Simulation summary

formula  space group  system  method  remark  result  expt.
stishovite (SiO2)  P42/mnm  -  LDA  -  theoretical band gap 5.38 eV  optical gap 8.75 eV (single crystal, 290 K, optical absorption threshold)
SiGe3O8  Immm  -2% biaxial strain in the (001) plane  PBE  -  mean electron mass 0.30 electron masses  -
Sn₂CGe  R3m, #160  +2.25% biaxial strain in (0001), no Poisson relaxation  LDA  -  density of states within about 0.2 eV of the Fermi level 0.178 states/eV per atom; energy relative to the unstrained cell 10.59 meV/atom; mean in-plane stress, positive in tension 3.539 GPa  -
ordered Mg₀.₂₅Zn₀.₇₅O  I-42m, #121  +3% biaxial strain in (100), no Poisson relaxation  r2SCAN  -  energy relative to the unstrained cell 18.78 meV/atom; mean in-plane stress, positive in tension 7.975 GPa  -
TiSi  F-43m  at 12 GPa  r2SCAN  -  volume 21.1 Å³ per atom  -
HfZrSi₂O₈  C222, #21  -  SCAN  doubtful: it includes the strain energy of another functional's geometry  energy of formation -3.20 eV per atom  -
ordered AlP₀.₈As₀.₂  I-4, #82  -  TPSS  -  theoretical band gap 1.63 eV  -
4H-Si  P63/mmc  -  GFN1-xTB (tight binding)  -  lowest optical phonon at the zone centre (negative if imaginary) 76.56 cm⁻¹  -
ZrTi3NbN5  I4mm  +2.4% biaxial strain in the (001) plane, other dimensions held  rev-vdW-DF2  -  density of states within about 0.2 eV of the Fermi level 0.441 states/eV per atom; energy relative to the unstrained cell 24.67 meV/atom; mean in-plane stress, positive in tension 14.67 GPa  -
rock-salt YSb  -  cell parameters taken from YBi  PBE  -  mean distance to the nearest neighbour 3.164 Å; mean distance from the Sb site to its 6 nearest neighbours 3.164 Å  -
La2FeScO6  P4/mmm  at 20 GPa  PBEsol  -  lattice constant a 3.818 Å; lattice constant c 7.533 Å; density 7.175 g/cm³; mean distance to the nearest neighbour 2.022 Å; shortest distance from Fe to its first shell of neighbours 1.798 Å; longest distance from Fe to its first shell of neighbours 1.909 Å  -
TiWSi  P-62m, #189  -  RPBE  -  energy of formation -0.46 eV per atom  -